{"compound": "CsRbSrSe2O8", "space_group": "R3m", "method": "HISS", "calculated Eg^dir [eV]": 7.180}
{"compound": "SrTiO3", "space_group": "R-3", "measured": "SrTiO3 (Pm-3m): smallest direct gap = 3.85 eV (spectroscopic ellipsometry at room temperature)", "method": "HSE06 hybrid DFT", "calculated Eg^dir [eV]": 5.436}
{"compound": "Cd2ZnO3", "space_group": "Cc", "system": "at 10 GPa", "method": "HSE06 hybrid DFT", "calculated Eg^dir [eV]": 2.871}
{"compound": "Ba2Zn2O2SeTe", "space_group": "P3m1", "method": "SOGGA", "calculated Eg^dir [eV]": 0.923}
{"compound": "Pb3Sn2Se2Te3", "space_group": "R3m", "method": "BLYP", "calculated Eg^dir [eV]": 0.479}
{"compound": "LiLuNiSn", "space_group": "F-43m", "system": "(001)-plane biaxial strain: +2%, cell clamped out of plane", "method": "HSE06 hybrid DFT", "calculated Eg^dir [eV]": 0.991, "strain energy [meV per atom]": 8.497, "mean in-plane stress σ∥ (positive = tensile) [GPa]": 3.880}
{"compound": "NbRuAs", "space_group": "F-43m", "method": "HSE06 hybrid DFT", "calculated Eg^dir [eV]": 2.547, "hole effective mass mh* harmonically averaged over directions [m_0]": 0.563, "Hill shear modulus [GPa]": 81.89, "polycrystalline Young's modulus (Hill) [GPa]": 217.6, "second-order elastic constant C11 [GPa]": 301.0, "second-order elastic constant C12 [GPa]": 166.9}
{"compound": "Cu2HgTiS4", "space_group": "I-42m", "method": "B1WC", "calculated Eg^dir [eV]": 1.535}
{"compound": "Ge3Si11", "space_group": "R3m", "method": "r2SCAN meta-GGA", "calculated Eg^dir [eV]": 1.544}
{"compound": "GaAlPAs", "space_group": "R3m", "system": "-2% axial strain in the [0001] direction", "method": "HSE06 hybrid DFT", "calculated Eg^dir [eV]": 1.951, "strain energy [meV per atom]": 4.326, "tension-positive uniaxial stress [GPa]": -2.986}
{"compound": "Cd2Si2P3As", "space_group": "C2", "method": "GW (G0W0@HSE06)", "calculated Eg^dir [eV]": 1.990}
{"compound": "wurtzite GaAs", "space_group": "P63mc", "measured": "GaAs (F-43m): band gap = 1.42 eV (300 K)", "method": "HSE06 hybrid DFT", "calculated Eg^dir [eV]": 1.376}
{"compound": "ScNaTe2", "space_group": "R3m", "method": "B1WC", "calculated Eg^dir [eV]": 2.157}
{"compound": "In2Al3N5", "space_group": "R3m", "system": "at 10 GPa", "method": "evGW@r2SCAN", "calculated Eg^dir [eV]": 2.563}
{"compound": "Li2Ba2PAs", "space_group": "P-6m2", "method": "CAM-B3LYP", "calculated Eg^dir [eV]": 4.222}
{"compound": "rhombohedral BN", "system": "+3% axial strain in the [11-20] direction", "measured": "BN (hexagonal (layered), P63/mmc): smallest direct gap = 6.42 eV (film, 300 K, photocurrent excitation spectroscopy)", "method": "GFN1-xTB (tight binding)", "calculated Eg^dir [eV]": 3.929}
{"compound": "rhombohedral GeTe", "method": "HSE06 hybrid DFT", "calculated Eg^dir [eV]": 1.102}
{"compound": "BeZnS2", "space_group": "P-4m2", "method": "GW (G0W0@PBE)", "calculated Eg^dir [eV]": 4.412}
{"compound": "LaAgOSe", "space_group": "P4/nmm", "system": "+1% axial strain in the [001] direction", "method": "HSE06 hybrid DFT", "calculated Eg^dir [eV]": 2.155, "strain energy [meV per atom]": 0.394, "tension-positive uniaxial stress [GPa]": 0.636}
{"compound": "MgZnO2", "space_group": "R-3m", "measured": "MgZnO2 (alloy, P63mc): band gap = 4.5 eV (film)", "method": "revM06", "calculated Eg^dir [eV]": 6.364}
{"compound": "MgHg2Zn3S6", "space_group": "P3m1", "method": "r2SCANh", "calculated Eg^dir [eV]": 1.841}
{"compound": "Hf2ZrSSe5", "space_group": "Cm", "system": "(001)-plane biaxial strain: -1%", "method": "r2SCAN meta-GGA", "calculated Eg^dir [eV]": 1.557}
{"compound": "rutile SnO2", "system": "(100)-plane biaxial strain: -0.75%", "measured": "unstrained SnO2 (P42/mnm): band gap = 3.6 eV (bulk)", "method": "HSE06 hybrid DFT", "calculated Eg^dir [eV]": 3.021, "strain energy [meV per atom]": 1.283, "mean in-plane stress σ∥ (positive = tensile) [GPa]": -2.288}
{"compound": "SnSi2", "space_group": "I-4m2", "system": "at 4 GPa", "method": "WC", "remark": "doubtful: the gap is so narrow that the bands may be crossed or inverted", "calculated Eg^dir [eV]": 0.208}
{"compound": "CdLuAsS", "space_group": "R3m", "method": "r2SCAN-L", "calculated Eg^dir [eV]": 1.512}
{"compound": "LiInSeTe", "space_group": "R3m", "method": "GGA-PBEsol", "calculated Eg^dir [eV]": 0.969}
{"compound": "CaPbF6", "space_group": "R-3", "method": "GW (G0W0@HSE06)", "calculated Eg^dir [eV]": 8.145}
{"compound": "Mg2CuAlSe4", "space_group": "I-42m", "system": "(100)-plane biaxial strain: -1.5%", "method": "SOGGA", "calculated Eg^dir [eV]": 1.407}
{"compound": "SrZnO2", "space_group": "Pnma", "measured": "SrZnO2 (Pnma): band gap = 3.95 eV (nanostructure, optical absorption edge)", "method": "HSE06 hybrid DFT", "calculated Eg^dir [eV]": 3.856}
{"compound": "Na3HF2", "space_group": "Immm", "system": "-0.8% axial strain in the [001] direction", "method": "evGW0@r2SCAN", "calculated Eg^dir [eV]": 9.727}
{"compound": "CaIn2SnO6", "space_group": "R3", "system": "at 6 GPa", "method": "HLE16", "calculated Eg^dir [eV]": 3.161}
{"compound": "BeHg2ZnS4", "space_group": "P3m1", "method": "CAM-B3LYP", "calculated Eg^dir [eV]": 4.002}